First-principles data

When LuTaO4 (P2/c) is measured, the volume is 11.92 Å³/atom (diffraction).
Q: What does GGA-PBEsol give for M'-LuTaO4 (P2/c)?
A: The volume is 11.8 Å³ per atom.

In the lab, KGaF4 (Pnma) shows a volume of 14.56 Å³/atom (diffraction).
Q: What does GGA-PBEsol give for tetragonal KGaF4 (I-4m2)?
A: The volume is 15.9 Å³ per atom.

Task: estimate the PET-MAD-S 1.6 (machine-learned potential) result for PtCoO2 delafossite (under 4.5 GPa pressure).
Answer: volume 10.0 Å³ per atom

Task: estimate the PET-OMat-S (machine-learned potential) result for monoclinic TiWNi2Si4 (P2/m) (under 2 GPa pressure).
Answer: volume 13.2 Å³ per atom